Task: estimate the LAK result for Ga3AlN4 in Cm.
Answer: CBM effective mass 0.23 m_e

Q: What does hybrid DFT (HSE06) give for HfNb2Cr2N5 in Imm2?
A: The net magnetic moment μ is 0.4 μB/atom.

Q: What does PET-OMAD-S (machine-learned potential) give for Si2GeSn in Pmm2 ((001) plane strained biaxially by +3%)?
A: The cell volume per atom is 25 Å^3/atom.

Task: estimate the DFT (r2SCAN) result for HfZrV6Ge4 in Amm2 ((001) plane strained biaxially by -2.4%).
Answer: cell volume per atom 15 Å^3/atom

Q: What does DFT (r2SCAN) give for Mn2PdAl3 in P4/mmm (non-spin-polarized) (remark: doubtful: it includes the strain energy of another functional's geometry)?
A: The energy difference ΔE with respect to the ferromagnetically initialised state is 700.3 meV per Mn atom.

Q: What does DFT-PBEsol give for cubic boron arsenide?
A: The direction-averaged hole mass mh (harmonic mean) is 0.229 m_e.

Q: What does r2SCAN+D3(BJ) give for W3MoSe4Te4 in Pm?
A: The cell volume per atom is 24 Å^3/atom.

Q: What does SCAN give for SrPdNiBiSb in P4/nmm (remark: doubtful: it includes the strain energy of another functional's geometry)?
A: The formation enthalpy is -0.6 eV atom⁻¹.

Task: estimate the hybrid DFT (HSE06) result for BaZrS4 in C2/c (in the BaTiS4 lattice) (remark: doubtful).
Answer: direction-averaged hole mass mh (harmonic mean) 1.212 m_e

Q: What does DFT-PBEsol give for U2Hf in P6/mmm (remark: without LO-TO splitting)?
A: The highest phonon wavenumber at q = 0 (without LO–TO splitting) is 145 cm^-1.

Task: estimate the optPBE-vdW result for GeO2 in I41/amd.
Answer: cell volume per atom 11 Å^3/atom
As measured, GeO2 (P42/mnm) has a volume of 9.26 Å³/atom (diffraction).

Q: What does PET-OMAD-S (machine-learned potential) give for Ca3Cu2Be2P4 in P-3m1?
A: The bulk modulus B0 is 79 GPa.